Simulation summary

According to HSE06, W5Ag (Cmmm, no. 65) has a volume per atom of 16.1 Å³/atom.
At the r2SCAN level, Ca3CoC4 (C2/m, no. 12) (+0.5% biaxial strain parallel to (100)) shows a largest Co–ligand distance in the first coordination shell of 1.801 Å and an out-of-plane strain ε⊥ for the (100) orientation of -0.491 %.
At the HISS level, NbP2 (C2/m, no. 12) shows a computed electronic band gap of 0.00 eV.
According to PBEsol, CaTiSb2 (R3m, no. 160) has a wavenumber of the lowest-lying optical phonon at the Brillouin zone centre (negative if imaginary) of 112.3 cm⁻¹.
In experiments on CdIn2Te4 (I-4), the volume is 34.10 Å³/atom (diffraction). According to HSE06, CdIn2Te4 (I4/m) has a volume per atom of 36.6 Å³/atom.
According to LDA, TiNb2B6 (R-3m, no. 166) has a mean density of states in a window of roughly ±0.2 eV centred on EF of 0.248 states/eV per atom.
According to PBEsol, Rb2TeO4 (I4/mmm, no. 139) (remark: doubtful: two programs disagree under PBEsol) has an ε(0) of 16.3.
At the LDA level, AlB2 (P6/mmm) shows a wavenumber of the lowest-lying optical phonon at the Brillouin zone centre (negative if imaginary) of 299.4 cm⁻¹.